Task: estimate the DFT-r2SCAN result for Ti3Mn4Al (P4/mmm).
Answer: maximum local moment m_max 2.67 μB, magnetization 0.65 T and abs(P(EF)) 51 %

Q: What does DFT-r2SCAN give for ThFe (Cmcm)?
A: The maximum local moment m_max is 2.46 μB, the magnetization is 0.00 T, the abs(P(EF)) is 0.00 % and the energy of the lowest non-ferromagnetic order relative to the ferromagnetic state is -29 meV per magnetic atom.

Task: estimate the DFT-r2SCAN result for tetragonal AuVHf₂ (No. 129).
Answer: maximum local moment m_max 1.24 μB, magnetization 0.00 T, abs(P(EF)) 0.00 % and energy of the lowest non-ferromagnetic order relative to the ferromagnetic state -29 meV per magnetic atom

Task: estimate the r2SCAN+U result for 6H-MnCsF₃.
Answer: maximum local moment m_max 4.29 μB, magnetization 0.00 T and energy of the lowest non-ferromagnetic order relative to the ferromagnetic state -18 meV per magnetic atom
When MnCsF3 (Pm-3m) is measured, the ordered moment is 4.77 μB (for Mn, 10 K, neutron powder diffraction).